Calculated properties

W2Mo2Co (space group Cm), (010) surface, 6.3 Å film by HSE06 → calculated band gap 0.00 eV
Cu₂InAlS₂Se₂ (space group C2, #5) by r2SCAN → volume 21.3 Å³/atom
Sc₂MnS₄ (space group I4₁/amd, #141), In at the Sc position, 1/8 substitution by r2SCAN-L (remark: not the ground state) → net spin moment of the cell 20 μB, largest spin moment on one atom 4.257 μB
GaN (space group P6̄m2, #187) by rev-vdW-DF2 → volume 13.6 Å³/atom; vs measured: GaN (P63mc): volume = 11.52 Å³/atom (diffraction)
Sc₃NiPtCu₃ (space group P6̄2c, #190) by r2SCAN → density 7.321 g/cm³, mean distance to the nearest neighbour 2.618 Å, lattice constant a 6.552 Å, lattice constant c 7.069 Å, mean distance from Ni to its 9 nearest neighbours 2.648 Å, mean distance from Pt to its 9 nearest neighbours 2.676 Å
WMoPt4 (space group P4/mmm), (110) surface, 7.8 Å film by rev-vdW-DF2 → work function 5.25 eV
Ge₃Bi₂S₆ (space group Cm, #8), As at the S position (site 3 of 6), 1/18 substitution by r2SCAN+rVV10 → density of states within about 0.4 eV of the Fermi level 0.154 states/eV per atom
BaAgCuSb₂ (space group P4/nmm, #129), (100) surface, film thickness 4.7 Å by TM (remark: doubtful: it includes the strain energy of another functional's geometry) → surface energy 0.75 J/m2